Computed values

## HfSn2S5Se in Cm, monoclinic
PBE+D3(BJ) results
E_form: -0.86 eV atom⁻¹

## HfWNi4, (100)-oriented film, film thickness ca. 8 Å, Miller indices {001} referred to the underlying tetragonal lattice
SCAN results
D(E) averaged from about 0.2 eV below to about 0.2 eV above EF: 0.796 states/eV per atom

## Al3In in Pm-3m
DFT-LDA results
D(E) averaged from about 0.4 eV below to about 0.4 eV above EF: 0.439 states/eV per atom
ΔH_mix from the Fm-3m end members Al and In: 131.4 meV atom⁻¹

## Sc3AlN4 in C2/m
CHGNet 0.3.0 (machine-learned potential) results
atomic volume: 10.7 Å3/atom

## (11-20) MoP surface in P-6m2, hexagonal, 9.7-Å-thick slab
DFT-LDA results
remark: doubtful: it includes the strain energy of another functional's geometry
E_surf: 2.92 J/m2

## cubic Rb2GeF6
PBE+D3(BJ) results
atomic volume: 18.0 Å3/atom
measured: Rb2GeF6 (P63mc): volume 16.35 Å³/atom (diffraction)

## ordered K0.8Na0.2Cl in Immm, orthorhombic
DFT-LDA results
calculated band gap Eg: 4.81 eV

## 3C-SiC in F-43m, (110) surface, 10.8 Å film, hydrogen-capped
DFT (PBEsol) results
ionization potential (IP): 5.07 eV

## (100) HfZrTi4N6 surface in C2/m, monoclinic, 13.8-Å-thick slab
DFT (PBEsol) results
workfunction: 3.36 eV

## In3Al3AsP5 in Cm
DFT (r2SCAN) results
mh* (harmonic average over directions): 0.338 m0
energy relative to the composition-weighted average of InAlAs2 and InAlP2 in their Cm forms: 3.185 meV atom⁻¹

## (110) full-Heusler LiIrGa2 surface, 10.6-Å-thick slab
DFT (PBEsol) results
mean distance to the closest neighbouring atom: 2.562 angstrom
vertical distance between the film's topmost and bottommost nuclei: 9.067 angstrom
minimum distance between any two atoms: 2.497 angstrom

## (110) L10 NiFe surface, 7.0-Å-thick slab
RPBE results
magnetization M: 1.69 μ_B/atom

## (100) PbCd4Se5 surface in Imm2, orthorhombic, 4.4-Å-thick slab
DFT (PBE) results
E_surf: 0.19 J/m2

## (11-20) EuZn2PAs surface in P3m1, trigonal, 4.1-Å-thick slab
SevenNet-l3i5 (machine-learned potential) results
E_surf: 0.56 J/m2

## InGa3Al2N6 in Cm
DFT (PBE) results
atomic volume: 12.0 Å3/atom

## BaZrPI in R3m, rhombohedral
DFT (PBEsol) results
E_form: -1.18 eV atom⁻¹